First-principles data

KRhF6 (space group R-3), -2% biaxial strain in the (10-10) plane | DFT (r2SCAN) | net moment 0.2 μB per atom
tetragonal FeNi3 (space group I4/mmm) | DFT (LDA) | net moment 1.1 μB per atom [measured: FeNi3 (Cu3Au type, Pm-3m): saturation moment per atom = 1.2 μB (ordered, approximate)]
tetragonal FeCs2BrF6 (space group I4/mmm) | DFT-PBEsol | net moment 0.5 μB per atom
cubic CoMn2Cr (space group Fm-3m) | hybrid DFT (HSE06) (remark: doubtful: the cells may be in different spin or electronic states, so their differences needn't come from the stated change) | net moment 1.2 μB per atom
tetragonal Al4NiFeRu2 (space group P4mm) | DFT (r2SCAN) | net moment 0.3 μB per atom
monoclinic Al2NiS4 (space group C2/m) | MGGAC | net moment 0.0 μB per atom
monoclinic AuMnSe4 (space group P2/m), magnetic moments in a 120° spiral | DFT-PBEsol | net moment 0.0 μB per atom
tetragonal CoRhCaP2 (space group I-4m2) | N12 | net moment 0.1 μB per atom
orthorhombic GaCd5Mn2 (space group Pbam), with the lattice vectors of Mn2Zn5Ga | MS0 | net moment 0.7 μB per atom
Co3PtAl4 (space group Im-3m) | DFT-PBEsol | net moment 0.2 μB per atom
orthorhombic MnCu2SbS4 (space group Fmm2), ↑↑↓ | DFT-PBEsol | net moment 0.2 μB per atom
trigonal Al4Fe3Mn2 (space group P-3m1) | PBEsol+SOC | net moment 0.7 μB per atom
Fe3CoPd2Ni6 (space group P4mm), +1.5% biaxial strain in the (110) plane | hybrid DFT (HSE06) | net moment 1.5 μB per atom
cubic NiCr4InSe8 (space group F-43m), uniaxial strain ε = +1.5% along [001] | hybrid DFT (HSE06) (remark: doubtful) | net moment 0.8 μB per atom
KRuO3 (space group P21/c), +1% biaxial strain in the (001) plane, other dimensions held | r2SCAN+D3(BJ)-ATM | net moment 0.2 μB per atom
tetragonal Ag4NiPt5 (space group P4/mmm) | BEEF-vdW | net moment 0.1 μB per atom
cubic GaCoVRu (space group F-43m) | hybrid DFT (HSE06) | net moment 0.2 μB per atom [measured: GaCoVRu (alloy, Pm-3m): saturation moment per atom = 0.21 μB (5 K, VSM magnetisation isotherm up to 40 kOe)]
tetragonal NiPt2Fe (space group P4/mmm), +0.75% (001) biaxial strain | LDA (VWN) | net moment 1.2 μB per atom
MnCd7SeTe7 (space group Pmm2) | BLYP | net moment 0.3 μB per atom
cubic CmO2 (space group Fm-3m), -1.5% (111) biaxial strain | DFT-PBEsol | net moment 2.0 μB per atom
tetragonal Ga2Ru4MnMg (space group P4/mmm), ordered, space group P4/mmm, 100% unlike pairs | DFT-PBEsol | net moment 0.2 μB per atom
tetragonal Al3Mn5 (space group I4/mcm) | DFT (r2SCAN) | net moment 2.2 μB per atom
hexagonal Gd2O3 (space group P-3m1), -1.6% biaxial strain in the (11-20) plane | DFT-PBEsol | net moment 2.8 μB per atom
tetragonal Co6MnTi (space group P4/mmm), +1.5% (001) biaxial strain | DFT (r2SCAN) (remark: doubtful) | net moment 1.5 μB per atom